Simulation summary

PBE+D3(BJ) run on tetragonal FeTe (P4/nmm, no. 129), nanosheet, 2L finished: net magnetic moment μ = 1.02 μB per atom
PET-OMAD-S (machine-learned potential) run on Ga5N2P2As (R3m) finished: elastic modulus C44 = 43.99 GPa, Poisson's ratio from the Hill-averaged bulk and shear moduli = 0.284, estimated Vickers hardness (empirical correlation) = 7.327 GPa, polycrystalline longitudinal elastic wave velocity vl = 5.640 km s⁻¹, polycrystalline shear wave velocity = 3.096 km s⁻¹, θD^el = 400.9 K
DFT-PBEsol run on B₄As₃N (P-43m, no. 215) finished: polycrystalline shear wave velocity = 5.381 km s⁻¹, θD^el = 781.8 K
DFT-PBE run on HfZrCN (R3m, no. 160), B incorporated on the C sublattice (B_C), 1-in-7 replacement finished: substitution energy = 0.99 eV
DFT-PBEsol run on zinc-blende InN, (110)-oriented surface, 3.5 Å slab finished: surface energy γ = 1.23 J/m²
DFT-PBE run on wurtzite CdS, (10-10)-oriented surface, 3.6 Å slab finished: electron affinity = 3.82 eV [measured: CdS (P63mc): electron affinity 4.5 eV (n-type)]
DFT-r2SCAN run on WTeS (C2/m, no. 12) (remark: doubtful: it includes the strain energy of another functional's geometry) finished: E_form = -0.45 eV/atom
DFT (LDA) run on SnSe2, Bi substituting for Sn in a sheet, 14.3% Bi finished: workfunction = 6.14 eV
DFT-r2SCAN run on ScInO₃ (P-3m1, no. 164) (remark: doubtful: it includes the strain energy of another functional's geometry) finished: E_form = -2.70 eV/atom
DFT-PBEsol run on Al5P2As3 (Cm), neutral As vacancy (site 1 of 3), 30-atom cell finished: mean outward NN displacement Δr around the defect = -0.293 angstrom, largest host-atom relaxation distance = 0.381 angstrom
LAK run on PtCu₃Al₆ (P3m1, no. 156) finished: density of states within about 0.4 eV of the Fermi energy = 0.234 states/eV per atom
DFT (LDA) run on BN (P-6m2, no. 187), nanosheet, 1 layer thick finished: electron affinity = 1.64 eV [measured: BN (cubic, F-43m): electron affinity -0.3 eV]
MACE-MPA-0+D3(BJ) (machine-learned potential) run on ZrSn₃S₈ (P2/m, no. 10) (remark: without LO-TO splitting) finished: highest phonon wavenumber at q = 0 (without LO–TO splitting) = 324 cm^-1
DFT-r2SCAN run on YSc₂In₂N₅ (C2/m, no. 12), neutral In-on-Sc antisite defect (In_Sc), 30-atom supercell, elemental reference states finished: formation enthalpy = 4.47 eV
DFT-r2SCAN run on Ti₂SiGe (C2/m, no. 12), (010)-oriented surface, 5.4 Å slab finished: surface energy γ = 1.71 J/m²
PET-OMat-S (machine-learned potential) run on TaW₆Mo (R-3m, no. 166), neutral Mo vacancy (V_Mo), 32-atom supercell, elemental reference states finished: formation enthalpy = 3.74 eV
PET-OMAD-S (machine-learned potential) run on In₄AlP₄As (R3m, no. 160) (remark: without LO-TO splitting) finished: highest phonon wavenumber at q = 0 (without LO–TO splitting) = 425 cm^-1
PET-OMAD-S (machine-learned potential) run on WTeMoO₉ (P3m1, no. 156) (remark: doubtful: the cell and its end members may not have kept one structure) finished: E_mix (ref. W₂MoO₉ and Te₂MoO₉, both P-3m1) = -16.53 meV per atom
DFT-PBE run on LaYTaNbO₈ (C2, no. 5) finished: volume per atom = 13.3 A^3/atom
DFT-PBE run on TiAu2 (I4/mmm) finished: volume per atom = 17.3 A^3/atom [measured: volume 16.74 Å³/atom (diffraction)]
PBE0 run on YAlO3 (R32), neutral Y interstitial, 40-atom cell finished: computed largest eigenvalue gap in the neighborhood of the Fermi level = 3.095 eV, computed E_LUMO − E_HOMO = 1.825 eV, net μ_spin per cell = 1 μ_B, highest spin moment of any atom = 0.131 μ_B
DFT-PBEsol run on Li₅TaO₅ (C2/m, no. 12), neutral Ta self-interstitial (Taᵢ), 33-atom supercell, elemental reference states finished: formation enthalpy = 4.74 eV
HSEsol run on TiNbO4 (I-4m2) finished: net magnetic moment μ = 0.15 μB per atom
r2SCAN+rVV10 run on Bi₂SbAsSeTe₅ (Pm, no. 6), nanosheet, 1 layer thick finished: ionization potential (IP) = 5.19 eV
r2SCAN+rVV10 run on CoNiSi₄ (R-3m, no. 166), (11-20)-oriented surface, 7.5 Å slab finished: workfunction = 5.12 eV
DFT-PBEsol run on Ag₂AlGaAs₂I₂ (C2, no. 5), (100)-oriented surface, 9.2 Å slab finished: surface energy γ = 0.47 J/m²
r2SCAN+SOC run on LaSe, film with its surfaces parallel to the (110) planes, ~8 Å thick, outermost La replaced by Pb finished: workfunction = 3.88 eV
PET-OMat-S (machine-learned potential) run on ScAl2N3 (P3m1), neutral Sc vacancy, 24-atom cell, from the pure elements finished: formation enthalpy = 8.95 eV
PBE+D3(BJ) run on InGaSe₂ (P6₃mc, no. 186) finished: E_form = -0.49 eV/atom
DFT (LDA) run on NaAlAsI (Fmmm, no. 69), (110)-oriented surface, 8.8 Å slab finished: ionization potential (IP) = 4.50 eV
DFT-r2SCAN run on SrPt₂ (Fd-3m, no. 227), neutral H interstitial defect (Hᵢ), 24-atom host supercell finished: density of states within about 0.4 eV of the Fermi energy = 0.507 states/eV per atom
DFT-r2SCAN run on B1 PbTe finished: isotropic shear modulus μ (Hill approximation) = 26.57 GPa, polycrystalline Young's modulus (Hill) = 66.22 GPa, elastic modulus C11 = 117.1 GPa, elastic modulus C12 = 6.63 GPa, elastic modulus C44 = 15.49 GPa, Poisson's ratio from the Hill-averaged bulk and shear moduli = 0.246 [measured: shear modulus 22 GPa (cubic, polycrystal, 293 K, isotropic average from single-crystal data), Young's modulus 58 GPa, C11 105.3 GPa (altaite, 298 K), C12 7.68 GPa (rock salt, single crystal), C44 13.43 GPa (altaite, 298 K), Poisson's ratio 0.26]